Q: What does GGA-PBEsol give for B1 hafnium nitride?
A: The density of states within about 0.4 eV of the Fermi level is 0.288 states/eV per atom.

Task: estimate the GGA-PBEsol result for a Si-for-C substitution (Si(C)) (site 2 of 2) in orthorhombic Ta3CN2 (Imm2, No. 44) (doped with 16.7% silicon).
Answer: density of states within about 0.4 eV of the Fermi level 0.410 states/eV per atom

Task: estimate the RPBE result for a Pb-for-Nb substitution (Pb(Nb)) in orthorhombic NbTaC2 (Pmma, No. 51) (substitution level 1/8).
Answer: density of states within about 0.4 eV of the Fermi level 0.404 states/eV per atom

Task: estimate the GGA-PBE result for a neutral N vacancy (V(N)) (site 2 of 2) in orthorhombic Hf4CN3 (Cmmm, No. 65) (32-atom simulation cell).
Answer: density of states within about 0.4 eV of the Fermi level 0.281 states/eV per atom

Task: estimate the r²SCAN result for a neutral Ta vacancy (V(Ta)) in orthorhombic Al4TaTi (Amm2, No. 38) (36-atom simulation cell).
Answer: density of states within about 0.4 eV of the Fermi level 0.389 states/eV per atom

Q: What does GGA-PBE give for RuO2 (P42/mnm)?
A: The density of states within about 0.4 eV of the Fermi level is 0.674 states/eV per atom, the Drude plasma energy (mean over directions) is 3.481 eV, the Drude plasma energy (in the basal plane) is 3.470 eV, the Drude plasma energy (along c) is 3.502 eV, the resistivity times mean free path, ρλ (mean over directions) is 12.17 10⁻¹⁶ Ω m² and the resistivity times mean free path, ρλ (in the basal plane) is 12.50 10⁻¹⁶ Ω m².
Measurements on it find a plasma energy of 5.22 eV (Drude term of Drude-Lorentz fit, bulk) and a plasma energy of 3.16 eV (in the basal plane, for light polarised along a, at 10 K and at room temperature, from optical reflectivity, on a single crystal).

Task: estimate the optB86b-vdW result for orthorhombic Ag8K2Te3Se3 (Pmm2, No. 25).
Answer: density of states within about 0.4 eV of the Fermi level 0.345 states/eV per atom

Task: estimate the r2SCAN+D3(BJ) result for a neutral Ta vacancy (V(Ta)) in trigonal MoTaS3Se (P3m1, No. 156) (24-atom simulation cell).
Answer: density of states within about 0.4 eV of the Fermi level 0.191 states/eV per atom

Q: What does r²SCAN give for cubic Ga2NiLi (Fm-3m, No. 225)?
A: The density of states within about 0.4 eV of the Fermi level is 0.234 states/eV per atom.

Q: What does GGA-PBEsol give for Ge substituting for Ga in Pd5GaAs (P4/mmm) (1 in 4)?
A: The density of states within about 0.4 eV of the Fermi level is 0.224 states/eV per atom.

Task: estimate the LDA result for Mn3VIn2B4 (Cm).
Answer: density of states within about 0.4 eV of the Fermi level 0.746 states/eV per atom, spin polarisation near the Fermi level -0.33 % and largest spin moment on one atom 0.534 μB

Task: estimate the LAK result for inverse perovskite AlTi3N.
Answer: density of states within about 0.4 eV of the Fermi level 0.895 states/eV per atom